Computed values

Crystal; Space group; System; Theory; V/N [A^3/atom]; experiment
NiAgCu2; I-4m2; -2.4% uniaxial strain along [110]; r2SCAN meta-GGA; 12.5; -
AuRb2SbI6; P4/mmm, No. 123; -; MACE-MPA-0 (machine-learned potential); 44.6; -
Ca6HfO8; Fm-3m; -; DFT (PBEsol); 14.2; -
TaTi3Si4; Pmmm; -2% uniaxial strain along [001]; DFT (PBEsol); 14.5; -
Al3GaN4; P-43m, No. 215; -; PET-OMat-S+D3(BJ) (machine-learned potential); 10.7; -
NiCoFe2; P4mm, No. 99; -; EAM (force field); 11.4; -
Bi2PbTe4; I-4m2, No. 119; at 3 GPa; DFT (PBEsol); 32.8; -
sodium tungstate; Fd-3m, No. 227; -3% uniaxial strain along [111]; CHGNet 0.3.0 (machine-learned potential); 14.2; unstrained Na2WO4 (Fd-3m): volume = 13.59 Å³/atom (298 K, diffraction)
GaCuAg2; P4/mmm, No. 123; at 16 GPa; SevenNet-0 (machine-learned potential); 14.2; -
Ti3HfO8; Cmmm, No. 65; -1.5% biaxial strain in the (100) plane; SevenNet-l3i5+D3(BJ) (machine-learned potential); 10.8; -
Al2GaB3N6; Cm, No. 8; +0.75% uniaxial strain along [010]; SevenNet-l3i5+D3(BJ) (machine-learned potential); 8.8; -
Hg4S2SeTe; P1; P1 order with 58% unlike pairs; PET-OMat-S (machine-learned potential); 30.3; -
O3-sodium cobalt oxide; -; +2.4% uniaxial strain along [1-100]; r2SCAN meta-GGA; 9.4; -
NiPtCoW; Pmmm, No. 47; -0.8% biaxial strain in the (001) plane; MACE-MPA-0 (machine-learned potential); 13.1; -
GaAlInP3; P3m1; -; PET-MAD-S 1.6 (machine-learned potential); 22.1; -
Al4GaP3As2; Imm2, No. 44; -; DFT (PBE); 21.9; -